Calculated properties

## Ge3Si5 (Cmm2), at 6 GPa
r2SCAN results
volume: 19.8 Å³/atom

## diaboleite (H₄Pb₂CuO₄Cl₂), (001) plane strained biaxially by -2%
CHGNet 0.3.0 (machine-learned potential) results
volume: 15.0 Å³/atom
experimental value: unstrained H4Pb2CuO4Cl2 (P4mm): volume 14.63 Å³/atom (diffraction)